LDA predicts that Fe2PtPdNi8 (P2/m) has a density of states within about 0.4 eV of the Fermi level of 1.123 states/eV per atom, a spin polarisation near the Fermi level of -55.98 % and a largest spin moment on one atom of 2.897 μB.

PBEsol gives Cd2CrO4 (I4/mmm) (at p = 15 GPa) a density of states within about 0.2 eV of the Fermi level of 0.290 states/eV per atom, a spin polarisation near the Fermi level of 80.22 % and a largest spin moment on one atom of 1.343 μB.

rev-vdW-DF2 predicts that Sb3V3N8 (Pm) (remark: doubtful: it includes the strain energy of another functional's geometry) has an energy of formation of -0.18 eV/atom.

r2SCAN gives Pt6TiSi2 (P-6) (under biaxial strain of -3% in the (0001) plane) a density of states within about 0.2 eV of the Fermi level of 0.214 states/eV per atom, an energy relative to the unstrained cell of 18.13 meV/atom and a mean in-plane stress, positive in tension of -6.453 GPa.

r2SCAN gives Sb2Ni2Al2O9 (Pbam) a largest spin moment on one atom of 1.410 μB.

EAM (force field) gives L10 NiFe a lowest optical phonon at the zone centre (negative if imaginary) of 376.8 cm⁻¹.

r2SCAN predicts that Hf3CrN4 (Pm-3m) (at the lattice parameters of Hf3TiN4) has a density of states within about 0.2 eV of the Fermi level of 0.256 states/eV per atom, a spin polarisation near the Fermi level of 17.30 %, a shear modulus (Hill average) of 180.2 GPa, a Young's modulus (Hill average) of 443.6 GPa, an elastic constant C11 of 581.9 GPa and an elastic constant C12 of 120.7 GPa.

PBEsol predicts that PbMg3S4 (R3m) (at 4.5 GPa) has a lattice constant a of 3.928 Å, a lattice constant c of 41.59 Å, a density of 3.661 g/cm³, a mean distance to the nearest neighbour of 2.430 Å, a shortest distance from Mg to its first shell of neighbours of 2.381 Å and a longest distance from Mg to its first shell of neighbours of 2.417 Å.

PET-OMat-S (machine-learned potential) predicts that FeCo3PtNi3 (P4mm) has a volume of 11.6 Å³/atom.

r2SCAN predicts that B2 TiCo (Pm-3m) (remark: doubtful) has a density of states within about 0.2 eV of the Fermi level of 1.394 states/eV per atom and a mean Fermi velocity of 3.174 10⁵ m/s.

Experimentally, MnF2 (P42/mnm) has a = 4.87, c = 3.31 Å (tetragonal) and a density of 3.924 g/cm³ (rutile, 293 K, X-ray). PBEsol predicts that rutile MnF2 (P42/mnm) has a lattice constant a of 4.878 Å, a lattice constant c of 3.293 Å, a density of 3.938 g/cm³ and a mean distance to the nearest neighbour of 2.093 Å.

PBE+U predicts that LiNbO3-type MgTiO3 (R3c) has a hole mass (harmonic mean over directions) of 1.908 m_e.

As measured, LiAsSe2 (Cc) has a band gap of 1.06 eV (powder). PBE gives LiAsSe2 (R-3m) a calculated smallest direct gap of 1.196 eV.

PBE gives ReAl6 (Cmcm) (+1.6% uniaxial strain along [100]) a density of states within about 0.4 eV of the Fermi level of 0.244 states/eV per atom.

MEAM (force field) predicts that MnFeNi (I4mm) (-1.5% biaxial strain in the (001) plane) has an energy relative to the unstrained cell of 3.088 meV/atom and a mean in-plane stress, positive in tension of -2.888 GPa.

r2SCAN predicts that Y3Ni13B2 (P6/mmm) (at 4.5 GPa) has a density of states within about 0.4 eV of the Fermi level of 0.651 states/eV per atom, a spin polarisation near the Fermi level of -25.87 % and a largest spin moment on one atom of 0.373 μB.

As measured, AgAl (R-3m) has a volume of 17.18 Å³/atom (diffraction). PBE gives AgAl (Pmmn) a volume of 16.8 Å³/atom.

HSE06@PBE predicts that rock salt CsF (Fm-3m) (at p = 3 GPa) has a calculated smallest direct gap of 7.555 eV.

PBE predicts that CsRbSnCl6 (F-43m) has a volume of 33.0 Å³/atom.

PBE gives Sc2BiAl3O9 (Cmmm) a density of 5.685 g/cm³, a mean distance to the nearest neighbour of 1.936 Å, a lattice constant a of 5.236 Å, a lattice constant b of 15.82 Å, a lattice constant c of 3.693 Å and a mean distance from the Bi site to its 20 nearest neighbours of 2.894 Å.

MACE-MPA-0 (machine-learned potential) gives MnVNP (Cc) a bulk modulus of 126 GPa.

MS2 gives MoSeTe (P63mc) a hole mass (harmonic mean over directions) of 1.140 m_e.

In the lab, GeS (Pnma) shows a formation enthalpy of -69 kJ/mol (orthorhombic). PET-OMat-S (machine-learned potential) gives α-GeS (remark: doubtful: it includes the strain energy of another functional's geometry) an energy of formation of -0.26 eV/atom.

PBE predicts that TaMoN2 (P3m1) has a density of states within about 0.2 eV of the Fermi level of 0.642 states/eV per atom and a mean Fermi velocity of 2.853 10⁵ m/s.

MACE-MPA-0 (machine-learned potential) gives MgCuO2 (Amm2) a shear modulus (Hill average) of 64.52 GPa and a Young's modulus (Hill average) of 171.1 GPa.

PBE predicts that MnCo4Ni3 (P-4m2) has a net moment of 1.42 μB/atom.

PBE gives Ce2TaPO8 (Cm) an energy of formation of -2.76 eV/atom.

PBEsol predicts that InGaAl2Se6 (P-3m1) (remark: without LO-TO splitting) has a top optical phonon of 383 cm-1.

CHGNet 0.3.0 (machine-learned potential) predicts that Ba2CoCuO6 (P-3m1) (-1.5% uniaxial strain along [0001]) has a volume of 13.9 Å³/atom.

As measured, Co (Fm-3m) has a Debye temperature of 410 K (cubic). RPBE gives Co (Fm-3m) an elastic Debye temperature of 481.7 K.

PBEsol predicts that Ca3PbS (Pm-3m) (at 1 GPa) (remark: doubtful: differences from other cells or methods may come from unequal k-meshes, smearings or other settings) has a shear modulus (Hill average) of 30.42 GPa, a Young's modulus (Hill average) of 74.28 GPa, an elastic constant C11 of 111.8 GPa, an elastic constant C12 of 10.61 GPa, an elastic constant C44 of 21.35 GPa and a Poisson's ratio (Hill average) of 0.221.

PBE+D3(BJ) predicts that WSSe (P-3m1) has a volume of 18.6 Å³/atom.